Simulation summary

When TaAl₈ in I4/mmm, no. 139 is calculated with r2SCAN meta-GGA, the computed band gap is 0.0 eV.
We ran r2SCAN meta-GGA on Cr₂TiW₂N₅ in P3m1, no. 156 ((0001) plane strained biaxially by +1%) and found that its computed band gap is 0.0 eV.
When Ge6SnTe8 in R-3 (+0.75% shear strain between [11-20] and [0001]) is calculated with DFT-LDA, the computed band gap is 0.0 eV.
We ran HSE06 hybrid DFT on La₃RhTe₂ in I4/mmm, no. 139 and found that its computed band gap is 0.0 eV.
When NdPd2Sn2 in I4/mmm (-3% uniaxial strain along [100]) is calculated with HSEsol, the computed band gap is 0.0 eV.
We ran DFT (PBEsol) on WCrSe₆ in P4/nmm, no. 129 and found that its computed band gap is 0.0 eV.
We ran rev-vdW-DF2 on CrFCl₂ in Immm, no. 71 ((001) plane strained biaxially by -1%) and found that its computed band gap is 0.8 eV.
When SrCaFeGeO₆ in F4̄3m, no. 216 (fixed SrCaFeSnO₆ cell) is calculated with AM05, the computed band gap is 0.0 eV.
We ran HSE12s on Hf2PdN in Cmcm (+3% uniaxial strain along [100], other dimensions held) and found that its computed band gap is 0.0 eV.
Experimentally, ZnGeAs2 (I-42d) has a band gap of 1.15 eV. When ZnGeAs2 in Fdd2 is calculated with HSEsol, the computed band gap is 1.0 eV.
When Hf₄ZrBN₄ in I4/m, no. 87 is calculated with DFT (PBEsol), the computed band gap is 0.0 eV.
We ran DFT (PBEsol) on RhMn in Pm3̄m, no. 221 and found that its computed band gap is 0.0 eV.
We ran HSE06+D3(BJ) on YAlI in P-3m1 and found that its computed band gap is 0.0 eV.
When C₆N₄ in P2₁/c, no. 14 (at 6 GPa) is calculated with HSE03, the computed band gap is 2.4 eV.
We ran r2SCAN+SOC on Pt7Al in Fm-3m (at 2 GPa) and found that its computed band gap is 0.0 eV.
When MnS₆F₂ in C2/m, no. 12 ((110)-layered antiferromagnetic order) is calculated with HSE06 hybrid DFT, the computed band gap is 2.5 eV.
We ran DFT (PBEsol) on AgC₂N₃ in Cmcm, no. 63 (+2% strain along [001], no Poisson relaxation) and found that its computed band gap is 2.5 eV.
When YAgPb in P63/mmc is calculated with r2SCAN meta-GGA, the computed band gap is 0.0 eV.
We ran OFR2 on ordered Ta₀.₅Nb₀.₅RuCo in Imm2, no. 44 and found that its computed band gap is 0.0 eV.
In experiments on unstrained C24H56BiI9N4 (P-1), the optical gap is 1.58 eV (absorption onset). We ran HSE06 hybrid DFT on C₂₄H₅₆BiI₉N₄ in P1̄, no. 2 (+3% strain along [010], no Poisson relaxation) and found that its computed band gap is 2.9 eV.
When ordered Ba₀.₈Ca₀.₂O in I4/m, no. 87 is calculated with HSE06 hybrid DFT, the computed band gap is 3.5 eV.
When Fe2TeSeS2 in Pm is calculated with HSE06 hybrid DFT (remark: doubtful), the computed band gap is 0.3 eV.
As measured, N2 (Pa-3) has an optical gap of 8.5 eV (film, 6 K, VUV absorption). We ran DD-PBE0 on N in P4₂/mnm, no. 136 (at 1 GPa) and found that its computed band gap is 13.3 eV.
We ran HSE06 hybrid DFT on Ba₂NiAg₃Si₂ in P3m1, no. 156 (at 6 GPa) and found that its computed band gap is 0.0 eV.
When HfMnRhGe in F4̄3m, no. 216 is calculated with revPBE0, the computed band gap is 1.6 eV.
When SnS2 (P-3m1) is measured, the band gap is 2.1 eV (n-type). When SnS₂ in Fd3̄m, no. 227 is calculated with HSE06 hybrid DFT, the computed band gap is 2.2 eV.
When ordered Cd₂Mg₀.₅Hg₀.₅BeTe₄ in Imm2, no. 44 (+2.4% shear deformation between [001] and [010]) is calculated with EV93, the computed band gap is 1.3 eV.
When ordered Mg₀.₂₅Cd₀.₂₅Zn₀.₅S in R3m, no. 160 ((0001) plane strained biaxially by -1.5%) is calculated with HSE06 hybrid DFT, the computed band gap is 2.8 eV.
We ran r2SCAN meta-GGA on In3Al3As2Sb4 in P3m1 (on the lattice of Ga3Al3As2Sb4) and found that its computed band gap is 0.2 eV.
We ran HSE06 hybrid DFT on Hg6S2SeTe3 in C2/m (on the lattice of Pb6S2SeTe3) and found that its computed band gap is 0.0 eV.
When ordered ScIn₀.₅Ga₀.₅O₃ in R3, no. 146 (-0.75% uniaxial deformation along [112̄0]) is calculated with HSE06 hybrid DFT, the computed band gap is 4.9 eV.
We ran DFT (PBEsol) on HfWO₅ in C2/m, no. 12 (86% unlike-species pairs, Cm ordering) and found that its computed band gap is 2.1 eV.